Computed values

Co3Sn2AgIn2 (R3m) was studied in PET-OMat-S (machine-learned potential), where its Voigt–Reuss–Hill shear modulus equals 18.21 GPa, its polycrystalline Young's modulus (Hill) equals 50.19 GPa, its elastic stiffness constant C11 equals 156.6 GPa, its elastic stiffness constant C12 equals 77.70 GPa, its elastic stiffness constant C13 equals 58.20 GPa and its elastic stiffness constant C33 equals 53.96 GPa.

Within r2SCAN+rVV10, RuVCoGa (F-43m) is found to have a net magnetic moment μ of 0.25 μB per atom. Experimentally, RuVCoGa (alloy, Pm-3m) has a saturation moment per atom of 0.21 μB (5 K, VSM magnetisation isotherm up to 40 kOe).

Within AM05, MnCoSn (I4mm) is found to have a mean density of states in a window of roughly ±0.2 eV centred on EF of 1.064 states/eV per atom, a Fermi velocity averaged over the Fermi surface of 2.592 10⁵ m/s, a spin polarization near EF of -51.75 % and a max. atomic spin moment ms of 3.054 Bohr magnetons.

Within r2SCAN, Lu4CuIn3 (P4/mmm) (biaxially strained by +0.8% in the (001) plane) is found to have a strain perpendicular to the (001) plane of -0.802 %.

HfSi5CGe5 (P3m1) was studied in PBEsol, where its calculated E_gap equals 0.00 eV.

Within DD-r2SCANH, ordered In0.5Al1.5S0.5Te2.5 (Cm) (1.5 GPa) is found to have a calculated E_gap of 1.39 eV.

Within HSE06, TaWCSi (R3m) is found to have a calculated E_gap of 0.00 eV.

ordered Mg0.25Cd0.25Zn0.5Te (P3m1) was studied in PET-OMat-S (machine-learned potential) (remark: without LO-TO splitting), where its ω_max(Γ) equals 266 cm-1.

Within r2SCAN, PtHg4Cu3 (Pmmm) is found to have a calculated E_gap of 0.00 eV.

Within PBEsol, AgNiS2 (P63/mmc) (remark: doubtful) is found to have a mean density of states in a window of roughly ±0.2 eV centred on EF of 0.607 states/eV per atom.

PbZrSi2O7 (C2) (cell parameters taken from CaZrSi2O7) was studied in PBEsol, where its effective mass of electrons equals 1.05 m_0.

BaAg2GeS3Se (P21) was studied in HSE06, where its calculated E_gap equals 1.59 eV.

Within LDA, C8H28F6N2O4V2 (P-1) (at 2 GPa) is found to have a max. atomic spin moment ms of 0.959 Bohr magnetons.

Au3In2 (R-3m) was studied in r2SCAN, where its density equals 12.24 g/cc, its mean NN distance equals 2.800 angstrom, its lattice parameter a equals 3.959 angstrom, its lattice parameter c equals 24.60 angstrom and its minimum distance from Au to any other atom equals 2.780 angstrom.

Within optB88-vdW, Ti3Mo2Al (P4/mmm) (8 GPa) is found to have a mean density of states in a window of roughly ±0.2 eV centred on EF of 1.032 states/eV per atom.

Cd2Hg3ZnS6 (Cm) (4 GPa) was studied in r2SCAN, where its distance from Cd to its farthest first-shell neighbor equals 2.522 angstrom and its volume change equals -5.587 %.

CaPt2AlSn (P4/nmm) (ε_[110] = +2%, uniaxial) was studied in r2SCAN, where its mean transverse strain ε_trans equals -0.833 %.

SrPtSb2O6 (R3) was studied in HSE06 (remark: doubtful), where its orientationally averaged effective hole mass (harmonic average) equals 2.163 m_0.

Within PBEsol, CrFePt6 (P4/mmm) (biaxially strained by +0.8% in the (110) plane) is found to have a calculated E_gap of 0.00 eV.

Within PBEsol, La2Rh4NiAs3 (P-4m2) is found to have a V/N of 17.6 Å3/atom.

Cd5MnPt6 (Immm) was studied in HSE06, where its mean density of states in a window of roughly ±0.4 eV centred on EF equals 0.206 states/eV per atom, its spin polarization near EF equals -4.30 % and its max. atomic spin moment ms equals 4.487 Bohr magnetons.

KPuCO5 (P63/mmc) was studied in HISS, where its calculated E_gap equals 6.07 eV.

Ba2UMgS6 (Fm-3m) was studied in r2SCAN, where its formation energy per atom equals -1.91 eV per atom.

Within HSE06, SrPbGeSe4 (Ama2) (shear strain of +3.6% between the [100] and [010] directions) is found to have a calculated direct band gap of 2.340 eV and a 50th-percentile optical transition energy of 5.040 eV.

Cr2AgCu (P4/mmm) was studied in PBEsol, where its V/N equals 13.3 Å3/atom.

C4H5NO4S (P-1) (biaxially strained by -1% in the (100) plane) was studied in r2SCAN+rVV10, where its calculated direct band gap equals 3.996 eV.

Within r2SCAN, Y5As (R-3m) is found to have a mean density of states in a window of roughly ±0.2 eV centred on EF of 1.289 states/eV per atom, a Voigt–Reuss–Hill shear modulus of 18.65 GPa, a polycrystalline Young's modulus (Hill) of 48.70 GPa, an elastic stiffness constant C11 of 76.42 GPa, an elastic stiffness constant C12 of 31.75 GPa and an elastic stiffness constant C13 of 22.30 GPa.

Ir3RhCo6 (P3m1) was studied in HSEsol, where its calculated E_gap equals 0.00 eV.

BeCu3O4 (P-43m) was studied in PBEsol, where its V/N equals 9.8 Å3/atom.

Ag2SbScSe4 (Ama2) was studied in MACE-MPA-0 (machine-learned potential) (remark: doubtful: it relaxed to a cell whose proportions differ from the given one's by over 8%; without LO-TO splitting), where its ω_max(Γ) equals 271 cm-1.

UCo2Ni2Sn (Imm2) was studied in BEEF-vdW (remark: doubtful: the average over energy may be far from the value at the Fermi level itself, and can even change the other way), where its mean density of states in a window of roughly ±0.2 eV centred on EF equals 1.254 states/eV per atom.

Within r2SCAN, ordered Hg0.6Zn0.4Se (Cm) is found to have a shortest Hg–neighbor distance in the first coordination shell of 2.660 angstrom and a distance from Hg to its farthest first-shell neighbor of 2.679 angstrom.